| compound | symmetry | system | experimental value | theory | remark | result |
|---|---|---|---|---|---|---|
| CsY$_{2}$CAs | P4mm | under biaxial strain of -0.5% in the (001) plane | - | HSE06@PBE | - | computed minimum direct band gap 1.356 eV |
| MnRhCd$_{2}$ | Fm$\bar{3}$m | pressure: 3 GPa | - | GGA-PBE | - | net spin moment 0.91 μ_B/atom |
| GaInN2 | Pmc21 | Pm order with 67% unlike pairs | - | LDA | - | ΔE relative to the P3m1 configuration -49.33 meV atom⁻¹ |
| MnFeNi$_{2}$ | Pmmm | under biaxial strain of -3.6% in the (001) plane | - | SevenNet-l3i5 (machine-learned potential) | - | cell volume per atom 10.8 A^3/atom |
| dicalcium stannate | Pbam | - | band gap = 5.05 eV | HSE06@PBE | - | computed bandgap 4.45 eV |
| thortveitite-type In2Ge2O7 | C2/m | - | - | PBE+D3 | - | electron effective mass 0.22 mₑ |
| cubic dititanium carbide | - | under biaxial strain of +1.6% in the (110) plane | - | GFN1-xTB (tight binding) | - | strain energy 7.084 meV atom⁻¹; avg. in-plane stress (+ = tension) 4.934 GPa |
| ScAgSTe | Pmm2 | - | - | PET-OMAD-S (machine-learned potential) | - | B$_{0}$ 53 GPa |
| C11b moly disilicide | - | pressure: 6 GPa | - | PET-OMAD-S (machine-learned potential) | - | minimum optical phonon frequency ω$_{min}$ at the Γ point (imaginary modes negative) 290.6 1/cm |
| nickel monoarsenide | F$\bar{4}$3m | - | NiAs (P63/mmc): volume = 14.07 Å³/atom (diffraction) | PET-OMat-S (machine-learned potential) | - | cell volume per atom 18.4 A^3/atom |
| Ta$_{3}$Ti$_{2}$C$_{5}$ | C2/m | - | - | WC | - | cell volume per atom 10.7 A^3/atom |
| PtCrO$_{2}$ | C2/m | - | - | LDA | - | N(E) within ~0.4 eV of E$_{F}$ 0.214 states/eV per atom; highest spin magnetic moment among all atomic sites 2.387 μB |
| ZrMoO$_{5}$ | I4mm | pressure: 8 GPa | - | GGA-PBEsol | - | cell volume per atom 17.9 A^3/atom |
| magnesium monosulfide | P6$_{3}$mc | - | - | GW (G0W0 from PBE) | - | computed minimum direct band gap 4.926 eV |
| lanthanum(III) fluoride | Pnma | uniaxial ε_[100] = +1%, ε$_{⊥}$ = 0 | unstrained LaF3 (P-3c1): band gap = 9.7 eV | HSE06+D3(BJ)-ATM | - | computed minimum direct band gap 9.566 eV |
| GeSb2Te4 | I-4m2 | - | - | MACE-MPA-0 (machine-learned potential) | - | cell volume per atom 32.1 A^3/atom |
| wurtzite magnesium monoxide | P6$_{3}$mc | under biaxial strain of +1.5% in the (11$\bar{2}$0) plane | unstrained MgO (rocksalt, Fm-3m): highest zone-centre phonon = 401 cm⁻¹ (powder, IR absorption) | rigid-ion Morse (force field) | without LO-TO splitting | highest phonon wavenumber at q = 0 (without LO–TO splitting) 607 1/cm |
| Cs3As | Fm-3m | - | - | GGA-PBE | - | electron effective mass 0.15 mₑ |
| cubic strontium titanium trioxide | Pm$\bar{3}$m | under biaxial strain of -3% in the (001) plane | unstrained SrTiO3 (Pm-3m): volume = 11.91 Å³/atom (diffraction) | rigid-ion Morse (force field) | - | cell volume per atom 11.7 A^3/atom |
| cubic strontium zirconium trioxide | Pm$\bar{3}$m | - | SrZrO3 (Pnma): formation enthalpy = -1767.3 kJ/mol (298 K) | PW91 | doubtful: it includes the strain energy of another functional's geometry | enthalpy of formation -3.28 eV/atom |
| TiZr$_{2}$Zn | R$\bar{3}$m | using the TiZr$_{2}$Al cell parameters | - | GGA-PBE | - | N(E) within ~0.4 eV of E$_{F}$ 1.121 states/eV per atom; highest spin magnetic moment among all atomic sites 1.154 μB |
| 1T-HfSe2 | P-3m1 | +3.6% shear strain between [11-20] and [0001] | unstrained HfSe2 (P-3m1): band gap = 1.0 eV (295 K, scanning tunnelling spectroscopy) | optB88-vdW | - | computed bandgap 0.42 eV |
| cubic CsPbBr3 | Pm-3m | +5.4% shear strain between [001] and [110] | - | GGA-PBE | - | strain energy 1.667 meV atom⁻¹; τ 0.234 GPa |
| L10 iron platinum | P4/mmm | under biaxial strain of +0.5% in the (001) plane | - | MEAM (force field) | - | strain energy 0.407 meV atom⁻¹; avg. in-plane stress (+ = tension) 0.960 GPa |